Computed values

Al1 Co1 Li1 V1 in F-43m, -1.2% biaxial strain parallel to (001)
functional: DFT-r2SCAN
volume: 12 Å³/atom

Ge1 P4 Si2 in Imma
functional: DFT-HSE06
volume: 18 Å³/atom

Cd1 Mg1 Se3 Te1 Zn2 in Cm
functional: DFT-r2SCAN
volume: 27 Å³/atom

NbWS3Te in P3m1
functional: HSE06+D3(BJ)
volume: 19 Å³/atom

Al1 Ru1 Sc2 in Fm-3m
functional: DFT-PBEsol
volume: 17 Å³/atom

Au1 Fe1 O6 Sr2 in R-3
functional: DFT-r2SCAN
remark: not the ground state; doubtful
volume: 12 Å³/atom

HgCN2 in R-3m
functional: PET-OMAD-S (machine-learned potential)
volume: 14 Å³/atom
measured: HgCN2 (P21/c): volume 15.25 Å³/atom (diffraction)

La1 Y3 in Pm-3m
functional: PET-OMAD-S (machine-learned potential)
volume: 32 Å³/atom

Co3 Si1 in P6<sub>3</sub>/mmc, ε_[0001] = -2.4%, uniaxial
functional: DFT-r2SCAN
volume: 10 Å³/atom

Mo5 Ti3 in Fmmm
functional: DFT-HSE06
volume: 16 Å³/atom

Ta3W2Mo in P2/m
functional: DFT-PBEsol
volume: 16 Å³/atom

Ag1 Al3 Li2 Te6 in P31m
functional: DFT-PBEsol
volume: 26 Å³/atom

Ag2ZnSiO4 in Pc, -1% uniaxial strain along [001]
functional: DFT-HSE06
volume: 13 Å³/atom
measured: unstrained Ag2ZnSiO4 (Pc): volume 12.98 Å³/atom (diffraction)

Al4 Rh3 Ru1 in P4/mmm
functional: rMS-RPBEl
volume: 13 Å³/atom

Cl1 I3 Sb4 Te4 in Cm
functional: rVV10
volume: 36 Å³/atom

Ga1 Li1 O2 in I4<sub>1</sub>/amd
functional: PET-OMat-S (machine-learned potential)
volume: 9 Å³/atom
measured: Ga1 Li1 O2 (Pna21): volume 10.75 Å³/atom (diffraction)

Al1 In1 N4 Sc2 in P3m1
functional: DFT-PBEsol
volume: 14 Å³/atom

Nb1 V1 W1 in P-3m1
functional: TM
volume: 16 Å³/atom

hexagonal CoS
functional: PET-OMat-S (machine-learned potential)
volume: 13 Å³/atom
measured: volume 12.66 Å³/atom (diffraction)

Cu3 Ge1 S4 in I-42m
functional: DFT-HSE06
volume: 18 Å³/atom
measured: Cu3 Ge1 S4 (C2/c): volume 28.57 Å³/atom (296 K, diffraction)

ZrMoCN in P-6
functional: r2SCAN+SOC
volume: 12 Å³/atom

As3 In4 N1 in Pmm2
functional: DFT-r2SCAN
volume: 25 Å³/atom

RbHgScF6 in P312, +2.4% uniaxial strain along [11-20]
functional: vdW-DF-C09
volume: 19 Å³/atom

Ni8 Sn1 in I4/mmm
functional: SOGGA
volume: 11 Å³/atom

rock-salt InTe, ε_[111] = -1%, uniaxial
functional: DFT-r2SCAN
volume: 30 Å³/atom
measured: unstrained InTe (Fm-3m): volume 29.22 Å³/atom (diffraction)

Ni1 Pd1 Zn10 in C2/m
functional: PET-OMat-S (machine-learned potential)
volume: 14 Å³/atom

Al1 Nb1 Ti1 W1 in P4mm, at 7.5 GPa
functional: revTPSS
volume: 16 Å³/atom

PbFeO3 in Pm-3m
functional: DFT-r2SCAN
volume: 12 Å³/atom

1T-NbTe<sub>2</sub> in P-3m1
functional: HSE06+D3(BJ)
volume: 24 Å³/atom
measured: NbTe2 (C2/m): volume 26.20 Å³/atom (diffraction)

NaLa2TaS4O2 in P1
functional: DFT-PBEsol
volume: 21 Å³/atom

ThCr2Si2-type SrCo<sub>2</sub>Si<sub>2</sub>, -0.5% biaxial strain parallel to (001)
functional: r2SCAN+rVV10
volume: 16 Å³/atom

Al1 F1 O4 Sr3 in I4/mcm
functional: DFT-r2SCAN
volume: 14 Å³/atom